compound	symmetry	case	method	remark	VBM depth below vacuum [eV]	experiment
rhombohedral GeSe	-	freestanding sheet, 1 layer	rev-vdW-DF2	doubtful	6.3	GeSe (orthorhombic (GeS-type, Pnma)): ionisation energy = 5.47 eV (photoemission)
1T-HfSe$_{2}$	-	freestanding sheet, 4 layers	WC	-	5.6	-
rhombohedral ordered In$_{0.4}$Ga$_{0.6}$P(11-20)	R3m	4.0 Å film	GGA-PBEsol	-	5.5	-
ordered Sc$_{0.5}$Al$_{0.5}$N	-	(11-20) thin film, about 9 Å thick ({110} on the underlying cubic axes)	GGA-PBE	-	3.8	-
tetragonal AgInSe$_{2}$(110)	-	6.6 Å film	HSEsol	-	6.3	-
β-NaFeO2-type LiGaS$_{2}$(010)	-	7.9 Å film	DFT-LDA	-	6.5	-
TiSiO4	Cmmm	(100) surface, 12.6 Å film	PBEsol+U	-	7.7	-
hexagonal WSTe	P6$_{3}$mc	freestanding sheet, 1 layer	optB88-vdW	doubtful	4.4	-
InGaS2	P-3m1	sheet, 1 layer	HSE06@PBE	doubtful	7.1	-
strontiofluorite (SrF$_{2}$)	-	(111) face, 9.9 Å film	HSE06@PBE	-	9.5	SrF2 (Fm-3m): ionisation energy = 10.96 eV (printed as work function, Fermi energy plus half the gap)
orthorhombic ruthenium sulfide RuS$_{2}$(001)	Pnnm	9.0 Å film	r²SCAN	-	5.0	-
diamond-cubic Ge(111)	Fd-3m	16.4 Å film, hydrogen-capped	r²SCAN	-	4.5	-
ZnSnBr6	-	sheet	GGA-PBE	-	7.1	-
GaGeTe	-	neutral Ge on the Te site in a sheet, 24-atom cell	RPBE	doubtful	4.8	-
trigonal calcium zinc arsenide CaZn$_{2}$As$_{2}$(10-11)	P-3m1	12.9 Å film	r²SCAN+rVV10	-	4.9	-
orthorhombic zirconium tin sulfide ZrSnS$_{4}$(110)	Imma	5.1 Å film	r²SCAN	-	6.2	-
rhombohedral ordered In$_{0.5}$Al$_{0.5}$P$_{0.5}$As$_{0.5}$(11-20)	R3m	6.2 Å film	HSE	-	5.7	-
4H-ZnS	P63mc	(11-20) surface, 7.6 Å film	HSE06@PBE	-	7.0	ZnS (phase not stated): ionisation energy = 7.5 eV
rhombohedral ZnGeN$_{2}$(11-20)	R3m	9.5 Å film	PBE+D3	-	5.3	-
monoclinic ZrO2	P21/c	(001) surface, 7.8 Å film	HSE06@PBE	-	8.4	-
wurtzite HgS(10-10)	-	14.4 Å film	GGA-PBEsol	-	5.5	HgS (phase not stated): ionisation energy = 5.9 eV (photoelectric threshold)
orthorhombic ordered GeS$_{0.5}$Se$_{0.5}$	Pmc2$_{1}$	freestanding sheet, 2 layers	DFT-LDA	doubtful	5.0	GeS0.5Se0.5 (alloy, Pnma): ionisation energy = 5.6 eV (XPS)
monoclinic Lu$_{2}$Si$_{2}$O$_{7}$(110)	C2/m	5.3 Å film	HSE	-	7.6	-
Al2PAs	R3m	(11-20) surface, 6.0 Å film	SCAN	-	5.7	-
Y2Te2S	-	sheet	rSCAN	-	6.1	-
tetragonal NbNO(110)	I4$_{1}$md	5.6 Å film	GGA-PBE	-	6.4	-
InGaSe2	R3m	sheet, 1 layer	PBEsol+D3	doubtful	5.6	-
monoclinic ordered Sb$_{2}$S$_{1.5}$Se$_{0.5}$Te	Pm	freestanding sheet, 1 layer	r²SCAN+D4	doubtful	5.3	-
ordered PtSTe$_{0.25}$Se$_{0.75}$	-	freestanding sheet	optB88-vdW	doubtful	6.5	-
NbN	I41md	(110) surface, 6.2 Å film	GGA-PBE	-	3.0	-
GeTe	-	freestanding sheet	HSE03	-	4.4	-
AsSbSe2Te	R3m	sheet, 2 layers	PBE+D3(BJ)	doubtful	5.2	-